DFT results

Within r2SCAN+D3(BJ), NbO in Pm3̄m (at 10 GPa) is found to have a cell volume per atom of 12.0 Å^3/atom. In experiments on NbO (Pm-3m) at ambient pressure, the volume is 12.44 Å³/atom (diffraction).

Within HSE06 hybrid DFT, AuIn2Cu2Sb in R-3m (remark: doubtful: it includes the strain energy of another functional's geometry) is found to have a formation energy per atom of -0.08 eV per atom.

Within HSE06 hybrid DFT, AlAsIn₃N₃ in Cm (remark: doubtful) is found to have a formation energy per atom of -0.16 eV per atom.

Within r2SCAN meta-GGA, KSbS2 in C2/c (-1.5% uniaxial strain along [010]) is found to have a softest optical mode frequency at q = 0 (negative if unstable) of 51.00 cm⁻¹, a κl,avg (300 K) of 1.460 W/mK and a lattice thermal conductivity (κxx + κyy + κzz)/3 at 300 K with one isotope per element of 1.465 W/mK. Experiment gives unstrained KSbS2 (C2/c) a thermal conductivity of 1.58 W/(m K) (300 K).

Pb₂SSnTe₂ in P3m1 (+0.8% biaxial strain in the (0001) plane) was studied in HSE06 hybrid DFT, where its cell volume per atom equals 31.3 Å^3/atom.

Within MACE-MPA-0 (machine-learned potential), Ga₂MgSe₂Te₂ in C2 is found to have a softest optical mode frequency at q = 0 (negative if unstable) of 60.63 cm⁻¹.

CrCuTe4 in P2/m was studied in optPBE-vdW, where its average DOS within approximately ±0.2 eV of the Fermi level equals 0.400 states/eV per atom, its DOS spin polarization near EF equals -27.65 % and its largest on-site spin moment equals 2.790 Bohr magnetons.

Within r2SCAN meta-GGA, BHfPt₃ in Pm3̄m is found to have a ρ_calc of 16.86 g/cm³, a ⟨dNN⟩ of 2.296 angstrom, a cell parameter a of 4.241 angstrom and a ⟨dNN⟩ (Pt site, 2-fold coordination) of 2.121 angstrom.

NiSbSe in Pmn21 (on the lattice of CuSbSe) was studied in r2SCAN-L, where its average DOS within approximately ±0.2 eV of the Fermi level equals 0.651 states/eV per atom.

Hg₃PtSn₈ in Pm3̄m was studied in r2SCAN+SOC, where its cell volume per atom equals 27.2 Å^3/atom.

AuRh₃Ta₂ in Pm was studied in HSE06 hybrid DFT, where its average DOS within approximately ±0.4 eV of the Fermi level equals 0.436 states/eV per atom and its energy relative to the composition-weighted average of TaRh₂ and TaAu₂ in their Cmcm forms equals -14.04 meV per atom.

Within HSE06 hybrid DFT, Ga₂GeMgN₄ in Pm is found to have a calculated direct gap Eg,dir of 2.910 eV.

In2Ga2Sb3As in P3m1 (-3% biaxial strain in the (0001) plane) was studied in DFT-LDA, where its average DOS within approximately ±0.2 eV of the Fermi level equals 0.113 states/eV per atom, its elastic strain energy equals 19.21 meV per atom and its mean biaxial stress (tension positive) equals -3.543 GPa.

Within r2SCAN meta-GGA, Cd₂InPt₉ in P3̄m1 is found to have a cell volume per atom of 16.1 Å^3/atom.

AsGa₂In₂PSb₂ in Pm was studied in HISS, where its harmonic average of the effective mass of holes over crystal directions equals 0.136 m_0 and its energy relative to the composition-weighted average of In₂Ga₂AsSb₃ and In₂Ga₂AsP₃ in their Pm forms equals 37.12 meV per atom.

Within PET-OMat-S (machine-learned potential), Al₂AsGaInSb₃ in Cm is found to have a formation energy per atom of -0.18 eV per atom.

Within HSE06 hybrid DFT, ordered GaAs₀.₄Sb₀.₆ in R3̄m is found to have a cell volume per atom of 21.7 Å^3/atom.

Within r2SCAN+rVV10, Mo₂Se₅Te₃Ti₂ in P3m1 (+1% biaxial strain in the (0001) plane) is found to have a cell volume per atom of 23.7 Å^3/atom.

GeO₄Pt in I4₁md was studied in HSEsol (remark: without LO-TO splitting), where its maximum zone-center phonon frequency (no LO-TO splitting) equals 887 cm⁻¹.

Mo₂N₃Zr in P4/nmm was studied in HSE06 hybrid DFT, where its cell volume per atom equals 10.5 Å^3/atom.

Within DFT (PBEsol), alpha-CuInSe₂ is found to have a Hill shear modulus of 22.49 GPa, a VRH Young's modulus of 60.29 GPa, an elastic modulus C11 of 80.51 GPa, an elastic modulus C12 of 54.00 GPa, an elastic modulus C13 of 54.14 GPa and an elastic modulus C33 of 81.32 GPa. Measurements on it find a shear modulus of 21.81 GPa (polycrystal, 295 K, from pulse-echo speeds of sound) and a Young's modulus of 68.8 GPa (chalcopyrite, ultrasound).

Within r2SCAN+rVV10, AuGeY₂ in Amm2 is found to have a calculated bandgap energy of 0.00 eV.

GeMgN₂ in P6₃/mmc was studied in DFT (PBEsol), where its formation energy per atom equals 0.07 eV per atom.

Within optB86b-vdW, H₆LiNaO₆Pt in P3 (remark: doubtful: it includes the strain energy of another functional's geometry) is found to have a formation energy per atom of -1.21 eV per atom.

Within r2SCAN meta-GGA, FeScF6 in R-3 (remark: without LO-TO splitting) is found to have a maximum zone-center phonon frequency (no LO-TO splitting) of 635 cm⁻¹.

Within r2SCAN meta-GGA, BaScSiF in P4/nmm (remark: without LO-TO splitting) is found to have a maximum zone-center phonon frequency (no LO-TO splitting) of 318 cm⁻¹.

Within DFT-LDA, MgSnO2 in I4mm (+1% biaxial strain in the (100) plane) (remark: without LO-TO splitting) is found to have a maximum zone-center phonon frequency (no LO-TO splitting) of 595 cm⁻¹.

Within BEEF-vdW, Nb4AlC2As in P-6m2 is found to have a formation energy per atom of -0.59 eV per atom.

Within MS-PBEl, Al₂SrZn₂ in I4/mmm (on the lattice of LaZn2Al2) is found to have an average DOS within approximately ±0.2 eV of the Fermi level of 0.348 states/eV per atom.

MgAl2Se4 in I-42m was studied in PET-OMat-S (machine-learned potential), where its formation energy per atom equals -0.97 eV per atom.

Within r2SCAN meta-GGA, AlB₂Mn₂ MAB phase (-1% uniaxial strain along [100]) is found to have a magnetization M of 0.19 μB/atom.

Within r2SCAN meta-GGA, CdHgSeTe in Pmm2 is found to have a ρ_calc of 6.697 g/cm³, a ⟨dNN⟩ of 2.722 angstrom, a cell parameter a of 4.511 angstrom, a cell parameter along the b axis of 4.516 angstrom, a unit-cell edge length c of 6.324 angstrom and a ⟨dNN⟩ (Hg site, 4-fold coordination) of 2.765 angstrom.